(11-20)-oriented MgCdTe2 surface (P3m1, #156), slab thickness = 4.5 Å | HSE06@PBE | calculated minimum direct band gap: 3.387 eV
Cd3ZnHgSeTe4 (C222, #21) | r2SCAN | V/N: 33 Å³ per atom
(110)-oriented MnCoAl2 surface (P4/mmm, #123), slab thickness = 5.9 Å | PBEsol | E_vac − E_F: 4.8 eV
SnSiO4 (C2) | MACE-MPA-0 (machine-learned potential) | lowest zone-centre optic mode frequency (negative when imaginary): 73.96 1/cm
Sn3Ge5Si4C4 (Cm) | PBEsol | formation energy per atom: 0.2 eV per atom
Pd4Si3Ge (Pm, #6) | MS2 (remark: doubtful: it includes the strain energy of another functional's geometry) | excess enthalpy over a mechanical mixture of Pnma PdSi and Pnma PdGe: 4.642 meV/atom
zinc-blende cadmium telluride (F-43m, #216) | PET-OMat-S (machine-learned potential) | V/N: 36 Å³ per atom; vs expt.: volume 34.01 Å³/atom (diffraction)
P2S3 (diphosphorus trisulfide) (P-1, #2) | LDA | orientationally averaged effective hole mass (harmonic average): 0.967 m₀
ScBi2SbTe6 (Cm) | PBE+D3(BJ) | formation energy per atom: -0.4 eV per atom
Be4SeS3 (P-43m, #215) | PBE | one-third of the trace of the high-frequency dielectric tensor: 5.458 | direction-averaged n(0): 2.336 | birefringence (n_e − n_o): 0.000
(0001)-oriented hcp cadmium surface, slab thickness = 10.6 Å | LDA | surface energy per unit area: 0.6 J m⁻²; vs expt.: Cd (phase not stated): mean surface energy 0.67 J/m² (573 K)
(100)-oriented CdBiS2Br surface (C2/m, #12), slab thickness = 19.9 Å | PBEsol | E_vac − E_CBM: 4.1 eV
Mg3TeSe2 (Cmc21, #36) | PBEsol | polycrystalline longitudinal elastic wave velocity v_l: 4.191 km s⁻¹ | v_t (polycrystal): 1.945 km s⁻¹ | Θ_D (elastic): 213.9 K
Ba5Al5Pb (P-6m2, #187), neutral Al-site vacancy (V_Al) (4-fold site), vs. pure elements, 33 atoms/cell | MS2 (remark: doubtful: it includes the strain energy of another functional's geometry) | E_form: 1.6 eV
NbTa2Si6 (C222) | PBEsol | V/N: 14 Å³ per atom
Hg2TeSe (P-4m2, #115), neutral Hg antisite on the Se site (Hg_Se), vs. pure elements, 32 atoms/cell | PBEsol (remark: doubtful: it includes the strain energy of another functional's geometry) | E_form: 1.5 eV
(11-20)-oriented wurtzite boron nitride surface, slab thickness = 10.2 Å | PBE | avg. NN distance r_NN: 1.516 Å | slab thickness d between the centres of the outermost atoms: 8.855 Å | shortest interatomic distance: 1.418 Å
MgHgI4 (P21/m, #11), nanosheet, 1-layer | PBE+D3(BJ) | formation energy per atom: -0.8 eV per atom
TaSi2 (tantalum disilicide) (P3112, #151), neutral Ta-site vacancy (V_Ta), 27-atom supercell | PBEsol | DOS within ~0.4 eV of E_F: 0.291 states/eV per atom
(010)-oriented orthorhombic iron tetraboride surface, slab thickness = 10.5 Å | PBE | E_vac − E_F: 5.9 eV
WN (tungsten mononitride) (P63/mmc, #194) | r2SCAN | lattice parameter along the a axis: 2.839 Å | unit-cell parameter c: 11.58 Å
Pt2SSe3 (P3m1) | LDA | DOS within ~0.4 eV of E_F: 0.235 states/eV per atom
W4Te3S5, sheet | PBE | avg. NN distance r_NN: 2.511 Å | thickness t measured between outermost atomic centres: 3.492 Å | lattice parameter along the a axis: 6.534 Å | b-axis length: 12.19 Å | average distance from Te to its 3 nearest neighbors: 2.833 Å | average distance from S to its 3 nearest neighbors: 2.436 Å
(11-20)-oriented InAlBAs3 surface (P3m1, #156), slab thickness = 7.9 Å | PBE | E_vac − E_CBM: 4.2 eV
Cd4S3Te (R-3m), (11-20) surface, 9.7 Å film | r2SCAN+D3(BJ)-ATM | E_vac − E_F: 5.0 eV
TaNb2Co8Ni (Pmm2, #25), Mn on the Co site (Mn_Co) (site 4 of 8), 6.25% Mn doping | PBE | lattice parameter along the a axis: 3.636 Å | b-axis length: 3.667 Å | unit-cell parameter c: 10.94 Å | mean dopant–neighbour distance over the 12 closest atoms: 2.589 Å | relative change in volume per atom: 0.343 %
Si5C (C2/m, #12), neutral Si-site vacancy (V_Si) (site 4 of 5), 24-atom supercell | PBE | average displacement of first-nearest-neighbor atoms away from the defect site: -0.490 Å | largest host-atom relaxation distance: 1.607 Å
(001)-oriented fcc cobalt surface, slab thickness = 15.6 Å | vdW-DF-cx | DOS within ~0.2 eV of E_F: 1.183 states/eV per atom | degree of spin polarisation around E_F: -73.29 % | maximum atom-resolved spin moment: 1.808 μB
(110)-oriented CoPt2Ni surface (Pmmm, #47), slab thickness = 4.3 Å | PW91 (remark: doubtful: it includes the strain energy of another functional's geometry) | surface energy per unit area: 1.9 J m⁻²
(10-10)-oriented C14 TaMn2 surface, slab thickness = 8.2 Å | r2SCAN (remark: doubtful) | DOS within ~0.2 eV of E_F: 1.346 states/eV per atom
AlIn3S6 (R3, #146), Pb on the Al site (Pb_Al), 1 in every 4 substituted | PBEsol | lattice parameter along the a axis: 6.497 Å | unit-cell parameter c: 17.46 Å | mean dopant–neighbour distance over the 6 closest atoms: 2.726 Å | relative change in volume per atom: 3.194 %
melilite-type La2Si3N4O3 | HSE03 | calculated minimum direct band gap: 4.491 eV